First-principles data

elemental iron (I4/mmm, #139), +1.2% uniaxial strain along [001] / DFT-PBE / mean atomic volume: 10.9 Å^3/atom; vs lab value: unstrained Fe (Im-3m): volume = 11.64 Å³/atom (10 K, diffraction)
BeHgZn₂Te₄ (Pm, #6), +4.5% biaxial strain in the (001) plane / DFT-PBEsol / calculated energy gap: 0.51 eV
Sr₂FeVO₆ (P4/mmm, #123), at 8 GPa / DFT-PBEsol / volume change: -4.043 %
ordered W₀.₅Mo₀.₅STe (P3m1, #156) / rev-vdW-DF2 (remark: doubtful: it includes the strain energy of another functional's geometry) / formation energy: -0.48 eV/atom
IrCo₂ (P3̄m1, #164), -0.8% biaxial strain in the (0001) plane / DFT-PBEsol / magnetization M: 1.06 Bohr magnetons per atom
Fe₇W (Im3̄m, #229), +1.5% shear strain between [110] and [001] / DFT (LDA) / magnetization M: 1.68 Bohr magnetons per atom
Li2MnCoP2 (P-4m2) / DFT-PBE / calculated energy gap: 0.00 eV
In₅Bi₃ (R3m, #160) / PET-OMAD-S (machine-learned potential) / formation energy: 0.05 eV/atom
cubic potassium tantalum oxide, -1.2% biaxial strain in the (001) plane / DFT-HSE06 / calculated energy gap: 3.13 eV; vs lab value: unstrained KTaO3 (cubic perovskite, Pm-3m): band gap = 3.57 eV (electroreflectance)
ordered MgS₀.₅Te₀.₅ (P3m1, #156), -2% biaxial strain in the (0001) plane / SevenNet-0 (machine-learned potential) / energy relative to the unstrained structure: 5.147 meV/atom / half-trace of the in-plane stress tensor (compression negative): -1.489 GPa
thortveitite-type manganous pyrophosphate (C2/m, #12), +1% biaxial strain in the (100) plane / DFT (LDA) / distance from manganese to the furthest atom in its first coordination sphere: 2.265 Å / lattice strain perpendicular to the (100) planes: -0.816 %
Pb₃ZnO₄ (Cm, #8) / HSE06@PBE / calculated direct gap E_g,dir: 1.587 eV